First-principles data

| compound | space group | case | theory | remark | result | measured |
|---|---|---|---|---|---|---|
| C2 Cd1 Mg1 S6 | R-3, #148 | +1% (0001) biaxial strain, out-of-plane dimension fixed | revTPSS | - | directionally averaged hole effective mass (harmonic mean) 1.102 m₀ | - |
| Bi1 Pb2 S6 Ta1 | C2/m, #12 | - | LAK | - | directionally averaged hole effective mass (harmonic mean) 0.490 m₀ | - |
| hafnium tetrachloride (HfCl4) | P2/c, #13 | uniaxial strain ∥ [001]: -1% | GLLB-SC | doubtful | directionally averaged hole effective mass (harmonic mean) 1.754 m₀ | - |
| Ga1 Nb1 O6 Sr2 | P4/mmm, #123 | - | AM05 | - | directionally averaged hole effective mass (harmonic mean) 1.273 m₀ | - |
| La2ScInO6 | P21/c | +2.25% shear strain between [010] and [001] | DFT (PBE) | doubtful | directionally averaged hole effective mass (harmonic mean) 1.587 m₀ | - |
| Mo1 S3 Se1 W1 | P3m1, #156 | +1.2% (0001) biaxial strain | LAK | - | directionally averaged hole effective mass (harmonic mean) 0.670 m₀ | - |
| Ge1 Si3 | P3m1, #156 | - | DFT-LDA | doubtful: the gap is so narrow that the bands may be inverted | directionally averaged hole effective mass (harmonic mean) 0.207 m₀ | - |
| Cd1 La2 S4 | Fd-3m, #227 | - | optB88-vdW | - | directionally averaged hole effective mass (harmonic mean) 0.709 m₀; isotropic shear modulus μ (Hill approximation) 17.68 GPa; modulus of elasticity (Hill average) 47.94 GPa; elastic stiffness coefficient c11 73.79 GPa; elastic stiffness coefficient c12 46.00 GPa | - |
| Cs4PtPd | R-3m | - | DFT (PBEsol) | doubtful | directionally averaged hole effective mass (harmonic mean) 3.282 m₀ | - |
| Ge1 Te4 Zr1 | Cmc2_1, #36 | - | rev-vdW-DF2 | - | directionally averaged hole effective mass (harmonic mean) 0.382 m₀ | - |
| Al1 Ga1 Se2 Te2 Tl2 | - | free-standing 2D crystal | DFT (PBEsol) | - | directionally averaged hole effective mass (harmonic mean) 0.227 m₀ | - |
| titanium dioxide (TiO2) | Pnma, #62 | - | r2SCAN meta-GGA | - | directionally averaged hole effective mass (harmonic mean) 2.759 m₀ | TiO2 (anatase, I41/amd): hole mass 0.8 m_e |
| Ag1 Au1 O8 Re2 | I-4, #82 | - | DFT-LDA | doubtful | directionally averaged hole effective mass (harmonic mean) 2.196 m₀ | - |
| Ge3 N8 Si3 | P-6, #174 | - | DFT (PBE) | doubtful | directionally averaged hole effective mass (harmonic mean) 4.796 m₀ | - |
| NaLiS2 | P-3m1 | - | DFT (PBEsol) | - | directionally averaged hole effective mass (harmonic mean) 1.446 m₀; E − E(P63/mmc ordering) 31.26 meV atom⁻¹ | - |
| Cr1 Rb4 S4 | P-43m, #215 | - | optB88-vdW | - | directionally averaged hole effective mass (harmonic mean) 2.718 m₀; maximum local spin moment 1.876 μB | - |
| Y2OSe2 | Pnma | - | revPBE | - | directionally averaged hole effective mass (harmonic mean) 0.679 m₀ | - |
| cubic perovskite RbZnF3 | Pm-3m | +1.5% biaxial strain in the (111) plane | PW91 | doubtful | directionally averaged hole effective mass (harmonic mean) 1.171 m₀ | - |
| yttrium cobaltite (YCoO3) | R3c, #161 | - | SCAN | - | directionally averaged hole effective mass (harmonic mean) 2.291 m₀ | - |
| Ge1 Pb1 S1 Te1 | R3m, #160 | - | DFT (PBEsol) | - | directionally averaged hole effective mass (harmonic mean) 0.120 m₀; isotropic shear modulus μ (Hill approximation) 24.90 GPa; modulus of elasticity (Hill average) 62.41 GPa; elastic stiffness coefficient c11 86.51 GPa; elastic stiffness coefficient c12 25.56 GPa | - |
| Al1 Ga5 P6 | Cm, #8 | +4.5% (001) biaxial strain | DFT (PBEsol) | - | directionally averaged hole effective mass (harmonic mean) 0.275 m₀; ΔE vs. the undeformed cell 37.04 meV atom⁻¹; average in-plane stress (tensile positive) 6.288 GPa | - |
| In2 Se2 Te2 Zn1 | C2, #5 | - | r2SCAN meta-GGA | - | directionally averaged hole effective mass (harmonic mean) 0.214 m₀ | - |
| Cs2CuScCl6 | P-3m1 | -1.5% biaxial strain in the (11-20) plane | DFT (PBEsol) | doubtful | directionally averaged hole effective mass (harmonic mean) 5.130 m₀ | - |
| W3MoSe8 | P-6m2 | - | rev-vdW-DF2 | - | directionally averaged hole effective mass (harmonic mean) 0.953 m₀ | - |
| Ba3 Hf2 O9 Zr1 | P4/mmm, #123 | - | DFT (PBEsol) | doubtful | directionally averaged hole effective mass (harmonic mean) 1.158 m₀ | - |
| delafossite CuRhO2 | R-3m, #166 | uniaxial strain ∥ [1-100]: -1.6% | r2SCAN meta-GGA | doubtful | directionally averaged hole effective mass (harmonic mean) 2.059 m₀ | - |
| Ba2 Ga1 O6 P1 | Pmm2, #25 | - | DFT (PBE) | doubtful | directionally averaged hole effective mass (harmonic mean) 2.752 m₀ | - |
| 2H-MoTe2 | P63/mmc | +1.5% biaxial strain in the (0001) plane | rev-vdW-DF2 | - | directionally averaged hole effective mass (harmonic mean) 1.296 m₀; ΔE vs. the undeformed cell 5.025 meV atom⁻¹; average in-plane stress (tensile positive) 2.147 GPa | - |
| tungsten disulfide (WS2) | P6_3/mmc, #194 | uniaxial strain ∥ [1-100]: +1.5%, transverse dimensions constant | DFT-LDA | - | directionally averaged hole effective mass (harmonic mean) 0.609 m₀ | WS2 (single layer, P63/mmc): hole mass 0.4 m_e (monolayer, film, 110 K, ARPES) |
| β-yttrium disilicate | C2/m, #12 | - | DFT (PBE) | doubtful | directionally averaged hole effective mass (harmonic mean) 2.574 m₀ | - |
| beta-Ge3N4 | P63/m | +2% uniaxial strain along [0001], other dimensions held | DFT (PBE) | - | directionally averaged hole effective mass (harmonic mean) 1.702 m₀; ΔE vs. the undeformed cell 5.709 meV atom⁻¹; σ (uniaxial, tension positive) 7.273 GPa | - |
| O5 Ta1 V1 | Pmm2, #25 | [010]–[001] shear strain: +3% | DFT-LDA | - | directionally averaged hole effective mass (harmonic mean) 2.329 m₀ | - |